How well do first-principles methods describe C8H10N2O3 (Cc)?

Volume. Calculations give 8.437 Å³/atom with LDA, 9.217 Å³/atom with rVV10, 9.222 Å³/atom with r2SCAN+D3(BJ) and 9.08 Å³/atom with r2SCAN+rVV10. Experiment gives 10.17 Å³/atom (223 K, diffraction).